Computed values

With GGA-PBEsol, we obtain for LaYAl2O6 in R32 (remark: doubtful: the k-points may have missed a band edge, or a crossing of bands) a mean electron mass of 1.25 m_e.
Calculations on LiBiGe2O6 in P4/mmm (at 12 GPa) with GGA-PBE yield a change in volume of -5.848 %.
With revTPSS, we obtain for orthorhombic PtSi in Pnma a density of states within about 0.4 eV of the Fermi level of 0.248 states/eV per atom.
With rigid-ion Morse (force field), we obtain for orthorhombic Si2GeO6 in C222 (biaxial ε_∥ = +1%, (001) plane) a volume of 15.0 Å³/atom.
Calculations on cubic Ba2RuNbO6 in Fm-3m with revPBE yield a net moment of 0.10 μB/atom.
Calculations on trigonal Hf3ZrNb2N6 in P3m1 with DFT-LDA yield a density of states within about 0.4 eV of the Fermi level of 0.377 states/eV per atom.
Calculations on a two-dimensional crystal of SnGeSeTe (uniaxial strain of +3% parallel to the shortest primitive vector, no Poisson relaxation) with rev-vdW-DF2 yield a mean distance to the nearest neighbour of 2.730 Å, a height between the outermost atoms of 8.650 Å, a shortest distance from Ge to its first shell of neighbours of 2.539 Å and a longest distance from Ge to its first shell of neighbours of 2.854 Å.
Calculations on tetragonal ordered GeS0.2Te0.8 in I4/mmm with PET-OMAD-S (machine-learned potential) yield an energy of formation of -0.09 eV/atom.
Calculations on monoclinic HfO2 in C2/m (biaxial ε_∥ = -0.8%, (100) plane) with PET-OMAD-S (machine-learned potential) yield a volume of 14.2 Å³/atom. In experiments on unstrained HfO2 (P21/c), the volume is 11.53 Å³/atom (diffraction).
With GGA-PBE, we obtain for TaMnGa2 in Cmmm (remark: doubtful: it includes the strain energy of another functional's geometry) an energy of formation of -0.08 eV/atom.
Calculations on orthorhombic TaMo in Cmmm with GGA-PBE yield a density of states within about 0.2 eV of the Fermi level of 0.666 states/eV per atom and a mean Fermi velocity of 6.983 10⁵ m/s.
Calculations on hexagonal ordered Mo0.5W0.5S2 in P-6m2 (biaxial ε_∥ = +0.5%, (0001) plane) with HSE yield a calculated band gap of 1.26 eV. Measurements on unstrained Mo0.5W0.5S2 (alloy, P63/mmc) find a band gap of 1.4 eV (photoluminescence at ambient conditions).
Calculations on monoclinic MgPb in C2/m with GGA-PBEsol yield a calculated band gap of 0.00 eV.
With GGA-PBE, we obtain for rhombohedral ordered Mg0.5Zn0.5O in R-3m ([0001] axis strained uniaxially by +3%) a static permittivity of 20.5.
Calculations on monoclinic RbBSe3 in P21/c (+1.6% equibiaxial strain in (100), other strain components zero) with GGA-PBEsol yield a calculated smallest direct gap of 1.609 eV.
Calculations on monoclinic YIn2GaN4 in Cm with DFT-LDA yield a hole mass (harmonic mean over directions) of 1.192 m_e.
With GGA-PBEsol, we obtain for Ag2AlBZrO6 in R3m a volume of 12.6 Å³/atom.
Calculations on orthorhombic Cs2Pt3S2Se2 in Fmm2 (biaxial ε_∥ = -2%, (001) plane) with GGA-PBE (remark: doubtful) yield a hole mass (harmonic mean over directions) of 2.435 m_e.
With SevenNet-l3i5 (machine-learned potential), we obtain for trigonal LiAu2 in P-3m1 (+3.6% equibiaxial strain in (0001), other strain components zero) a lowest optical phonon at the zone centre (negative if imaginary) of 39.89 cm⁻¹.
With rVV10, we obtain for orthorhombic ordered PbS0.5Se0.5 in Amm2 a lattice constant a of 4.440 Å, a lattice constant b of 4.266 Å, a lattice constant c of 12.01 Å, a density of 7.669 g/cm³ and a mean distance to the nearest neighbour of 2.811 Å.
Calculations on rhombohedral KNbS3 in R3m with GGA-PBE yield a hole mass (harmonic mean over directions) of 0.683 m_e, an elastic constant C11 of 77.85 GPa, an elastic constant C12 of 33.80 GPa, an elastic constant C13 of 24.10 GPa and an elastic constant C33 of 61.84 GPa.
Calculations on a two-dimensional crystal of Ga2Se2Te (using the Sb2Se2Te cell parameters) with rSCAN (remark: doubtful) yield a work function of 6.22 eV.
Calculations on monoclinic NaSc2AuO4 in C2/m ([100] axis strained uniaxially by -2.4%) with GGA-PBE yield a lattice constant a of 12.41 Å, a lattice constant b of 3.269 Å, a lattice constant c of 5.622 Å, a density of 5.462 g/cm³, a mean distance to the nearest neighbour of 2.068 Å and a shortest distance from Sc to its first shell of neighbours of 2.083 Å.
Calculations on trigonal In2ScAlN4 in P3m1 with GGA-PBEsol yield a hole mass (harmonic mean over directions) of 0.542 m_e.